Calculated properties

- Sr2CrReO6 (Fm-3m): rSCAN (remark: doubtful) density of states within about 0.2 eV of the Fermi energy 0.524 states/eV per atom
- YF3 (Pm-3m): DFT-PBEsol bulk elastic modulus 78 GPa
- Sn3TiS4Se4 (Cm): PET-OMAD-S (machine-learned potential) (remark: without LO-TO splitting) highest-frequency Γ mode without LO–TO splitting 321 cm-1
- ordered Sn0.5Ge2.5N4 (Pm), -1.2% (001) biaxial strain: DFT-PBE theoretical band gap 1.77 eV
- rutile-type SiO2, at a pressure of 2 GPa: BKS (force field) average volume per atom 7.6 Å3/atom [measured: SiO2 (P42/mnm) at ambient pressure: volume = 7.75 Å³/atom (diffraction)]
- V4C3N (Pm-3m): DFT (LDA) density of states within about 0.2 eV of the Fermi energy 0.560 states/eV per atom
- NbLaO4 (P-4m2): GW (G0W0@PBE) theoretical minimum vertical band gap 3.032 eV [measured: NbLaO4 (monoclinic fergusonite, C2/c): band gap = 4.35 eV (powder, UV-vis diffuse reflectance)]
- ordered Sn0.125Si0.375Ge0.5 (P-43m), +1% (001) biaxial strain: MACE-MPA-0 (machine-learned potential) strain energy per atom 1.399 meV atom⁻¹, mean in-plane normal stress in the tension-positive convention 0.947 GPa
- GaB7N6P2 (Cm): PBE+D3(BJ) density of states within about 0.4 eV of the Fermi energy 0.091 states/eV per atom
- MnZnSe2 (C2/m), +2% biaxial strain in the (001) plane, other dimensions held: DFT-PBEsol max. atomic spin moment ms 4.041 μ_B, strain energy per atom 7.230 meV atom⁻¹, mean in-plane normal stress in the tension-positive convention 3.293 GPa
- CdPbI4 (P3m1): PBE0@PBE theoretical band gap 3.26 eV
- HfSiO4 (P-6m2), -3% (0001) biaxial strain: r2SCAN+rVV10 electron effective mass m* 0.69 m0
- CrVO4 (Cmmm): DFT-PBE density of states within about 0.2 eV of the Fermi energy 0.359 states/eV per atom, spin polarization ratio near the Fermi energy 98.10 %, max. atomic spin moment ms 2.311 μ_B [measured: CrVO4 (CrVO4 type, Cmcm): ordered moment = 2.1 μB (for Cr, neutron diffraction)]
- Au3CuSn4 (P-3m1): PET-MAD-S 1.6 (machine-learned potential) average volume per atom 21.8 Å3/atom
- NiCoRu (I4mm): PET-OMat-S (machine-learned potential) C44 161.2 GPa, νH 0.252, longitudinal wave velocity of the polycrystalline aggregate 5.721 km s⁻¹, transverse elastic wave velocity in the polycrystal 3.295 km s⁻¹, Debye temperature from elastic constants 478.8 K
- ZnPt3Mg2 (R-3m): DFT-PBE density 11.43 g/cm³, mean nearest-neighbour distance 2.651 angstrom, cell parameter a 5.460 angstrom, lattice constant c 11.80 angstrom, average Pt-site bond length (6 nearest neighbors) 2.660 angstrom
- γ-Si3N4 (Fd-3m), at 1.5 GPa: DFT (LDA) theoretical band gap 3.29 eV [measured: Si3N4 (c (cubic), Fd-3m) at ambient pressure: band gap = 4.8 eV]
- ordered Mg0.5Zn0.5Se (R3m): DFT (LDA) (remark: without LO-TO splitting) highest-frequency Γ mode without LO–TO splitting 310 cm-1
- ordered HfSn0.5Ge0.5O4 (P2/m): GW (G0W0@PBEsol) theoretical band gap 3.71 eV
- Pt3CoGeSi3 (Pm), -1% (010) biaxial strain: DFT-PBE theoretical band gap 0.00 eV
- WHfEuKO6 (F-43m), at a pressure of 6 GPa: TPSS max. atomic spin moment ms 6.414 μ_B
- Ta2Te (P4/nmm): DFT (LDA) (remark: doubtful: it includes the strain energy of another functional's geometry) heat of formation -0.21 eV per atom
- ordered ZnSe0.25Te0.75 (P-4m2): DFT-PBEsol average volume per atom 26.5 Å3/atom
- ordered Sc0.5Ga0.5N (R-3m): hybrid DFT (HSE06) (remark: doubtful: it includes the strain energy of another functional's geometry) energy relative to the ordered P4/mmm structure -58.51 meV atom⁻¹
- MnS (R-3m): DFT-PBEsol max. atomic spin moment ms 4.038 μ_B [measured: MnS (α, Fm-3m): ordered moment = 5 μB (for Mn, low temperature, neutron diffraction)]
- Sn2MgGeO4 (Cm): rev-vdW-DF2 electron effective mass m* 0.45 m0
- ordered Hf0.5Zr0.5N (P4/nmm): DFT-PBE density of states within about 0.4 eV of the Fermi energy 0.300 states/eV per atom
- KCu2TaSe4 (Ama2), +2% biaxial strain in the (010) plane, other dimensions held: DFT-PBEsol theoretical band gap 1.69 eV
- ordered Mg0.25Cd0.5Zn0.25Te (I-4), +1% biaxial strain parallel to (001), zero out-of-plane strain: HSE06@PBE theoretical minimum vertical band gap 1.711 eV
- ordered Sr0.875Ca0.125TiO3 (Pm-3m), +0.5% (111) biaxial strain: DFT-PBE theoretical band gap 1.78 eV
- AuLi2Ge (F-43m), keeping the Li2AuSn lattice: PET-MAD-S 1.6 (machine-learned potential) lowest Γ-point phonon frequency excluding acoustic modes (imaginary reported as negative) 77.02 cm-1
- NbCrO4 (Pmn21): DFT (r2SCAN) magnetic moment 0.50 Bohr magnetons per atom